DFT results

MnF3·3H2O (P21/c)
functional: r²SCAN+U+rVV10
mean atomic volume: 9.2 Å³/atom
experiment: volume = 9.83 Å³/atom (293 K, diffraction)

monoclinic Zr4BTe4 (C2/m)
functional: r²SCAN
mean Bader charge on zirconium atoms: 1.60 e
mean Bader charge on boron atoms: -2.25 e
mean Bader charge on tellurium atoms: -1.04 e

Pu2C3-type Yb2C3
functional: r²SCAN
mean Bader charge on ytterbium atoms: 1.52 e
mean Bader charge on carbon atoms: -1.01 e

cubic ScPdCuAu (F-43m)
functional: r²SCAN
mean atomic volume: 16.1 Å³/atom

Ba2MnI6 (P21/c)
functional: r²SCAN+U+rVV10
average volume of barium atoms by Bader partitioning: 28.4 Å^3
average volume of manganese atoms by Bader partitioning: 13.7 Å^3
average volume of iodine atoms by Bader partitioning: 48.1 Å^3

tetragonal CeCo2Si2 (I4/mmm)
functional: r²SCAN
interband contribution to ε_2 at 0.5 eV: 46
interband contribution to ε_2 at 0.75 eV: 33
interband contribution to ε_2 at 1 eV: 29
interband contribution to ε_2 at 1.25 eV: 25
interband contribution to ε_2 at 1.5 eV: 21
interband contribution to ε_2 at 2 eV: 17

monoclinic LiCdNp2O8 (C2/m)
functional: r²SCAN
magnetisation μ_0M: 0.073 T
spin polarisation at the Fermi level: 100 %

LaIr4Si2 (P42/mnm)
functional: r²SCAN
average volume of lanthanum atoms by Bader partitioning: 18.7 Å^3
average volume of iridium atoms by Bader partitioning: 18.3 Å^3
average volume of silicon atoms by Bader partitioning: 11.0 Å^3

monoclinic AgGeTaO5 (C2/c)
functional: r²SCAN
shear modulus: 39.4 GPa
E-modulus: 105 GPa
Poisson's ratio: 0.33
crystal density: 6.97 g/cc
K: 85.8 GPa
universal elastic anisotropy (A_U): 3.2

cubic ScZr7 (Fm-3m)
functional: r²SCAN
optical dielectric constant (real part, 633 nm): -5.4
ε″(633 nm): 18

monoclinic KPb2YI8 (P2/m)
functional: r²SCAN+rVV10
mean Bader charge on potassium atoms: 0.82 e
mean Bader charge on lead atoms: 1.05 e
mean Bader charge on yttrium atoms: 1.98 e
mean Bader charge on iodine atoms: -0.61 e

MnRh5 (Cmmm)
functional: r²SCAN
on-site magnetic moment m_Mn: 3.68 μ_B

WRu4Ga3 (R-3m)
functional: r²SCAN
average volume of tungsten atoms by Bader partitioning: 13.2 Å^3
average volume of ruthenium atoms by Bader partitioning: 16.1 Å^3
average volume of gallium atoms by Bader partitioning: 11.1 Å^3

triclinic C14H13NO3S (P-1)
functional: r²SCAN+rVV10
single-crystal elastic constant C24: 3.7 GPa
single-crystal elastic constant C25: 2.2 GPa
single-crystal elastic constant C26: -4.7 GPa
single-crystal elastic constant C34: -0.9 GPa
single-crystal elastic constant C35: 6.2 GPa
single-crystal elastic constant C36: -0.2 GPa

tetragonal CrPd6Au2 (P4_2/mnm)
functional: r²SCAN
shortest Pd–Au distance: 2.76 angstrom
shortest Cr–Pd distance: 2.77 angstrom

tetragonal Fr2VCl6 (I4/mmm)
functional: r²SCAN+U+rVV10
absolute difference between majority- and minority-spin VBM energies: 0.42 eV
conduction band edge splitting ΔE_c between spin channels: 0.82 eV

tetragonal Ca5CuGa4 (P4/mmm)
functional: r²SCAN
spectral width of the hyperbolic regime: 0.00 eV
absorptive part ε_2 of the interband dielectric function averaged from 800 to 2500 nm: 22

rhombohedral CsCuRu2O8 (R-3)
functional: HSE06
magnitude of the largest Cu magnetic moment within atomic spheres: 0.80 μ_B
magnitude of the largest Ru magnetic moment within atomic spheres: 0.66 μ_B
magnitude of the largest O magnetic moment within atomic spheres: 0.13 μ_B

YbMg (Pm-3m)
functional: r²SCAN
position of the reflectivity dip: 400 nm
reflectance R(λ_dip): 46 %

rhombohedral Tl3Bi3PaTe8 (R-3m)
functional: r²SCAN+rVV10
shortest Pa–Te distance: 3.12 angstrom
shortest Bi–Te distance: 3.14 angstrom
shortest Tl–Te distance: 3.37 angstrom

Ti2Mn3Al (P4/mmm)
functional: r²SCAN
intraband plasma frequency: 3.75 eV
square root of the mean-square Fermi velocity: 3.23 ×10⁵ m/s
electrical resistivity times electron MFP: 12.2 ×10⁻¹⁶ Ω m²
smallest principal plasma frequency: 0.76 eV
max. plasma freq.: 4.57 eV
product of resistivity and electron mean free path along the most favourable axis: 8.25 ×10⁻¹⁶ Ω m²

monoclinic Y6BiTe5 (C2/m)
functional: r²SCAN+rVV10
average volume of yttrium atoms by Bader partitioning: 17.3 Å^3
average volume of bismuth atoms by Bader partitioning: 43.1 Å^3
average volume of tellurium atoms by Bader partitioning: 40.9 Å^3

hexagonal LaCo4Cu (P-6m2)
functional: r²SCAN
average volume of lanthanum atoms by Bader partitioning: 19.5 Å^3
average volume of cobalt atoms by Bader partitioning: 13.8 Å^3
average volume of copper atoms by Bader partitioning: 12.9 Å^3

C8H3Cl2CuNO4 (P21/c)
functional: HSE06
calculated smallest direct gap: 1.94 eV

Cs2PaTe3O12 (R-3m)
functional: r²SCAN
electric field gradient V_zz at Cs: -2.06 ×10²¹ V/m²
Cs-site field-gradient asymmetry parameter: 0.00
unsigned quadrupole coupling constant (QCC) of Cs: 0.171 MHz
highest-frequency Cs NQR line: 0.037 MHz
electric field gradient V_zz at Te: -10.4 ×10²¹ V/m²
Te-site field-gradient asymmetry parameter: 0.61

tetragonal Ba2FeScAsO3 (P4/nmm)
functional: r²SCAN
number of electrons in occupied 5p states per Ba atom: 5.9
band center ε_5p − E_VBM of occupied Ba states: -12.99 eV
number of electrons in occupied 3d states per Fe atom: 6.6
band center ε_3d − E_VBM of occupied Fe states: -2.77 eV
number of electrons in occupied 3d states per Sc atom: 1.3
band center ε_3d − E_VBM of occupied Sc states: -4.03 eV

Ca5Al2Bi6 (Pbam)
functional: r²SCAN+rVV10
number of electrons in occupied 3p states per Al atom: 2.1
number of electrons in occupied 6s states per Bi atom: 1.7
band center ε_6s − E_VBM of occupied Bi states: -10.89 eV
number of electrons in occupied 6p states per Bi atom: 4.2
band center ε_6p − E_VBM of occupied Bi states: -2.25 eV

AgGa5Al6 (C2/m)
functional: r²SCAN
D(E_F): 0.35 per eV per atom

orthorhombic MgZn2Ga5 (Immm)
functional: r²SCAN
PDOS(E_F) of zinc 3d orbitals per eV per atom of Zn: 0.013
PDOS(E_F) of gallium 4s orbitals per eV per atom of Ga: 0.10
PDOS(E_F) of gallium 4p orbitals per eV per atom of Ga: 0.24

tetragonal Fe3Pd4Cu (I4/mmm)
functional: r²SCAN
on-site magnetic moment m_Pd: 0.35 μ_B
on-site magnetic moment m_Cu: 0.05 μ_B

monoclinic Hg2CdTe3 (Cc)
functional: r²SCAN+rVV10
K: 42.9 GPa

rhombohedral AgBi(SO4)2 (R-3)
functional: r²SCAN
electron effective mass: 0.69 m_e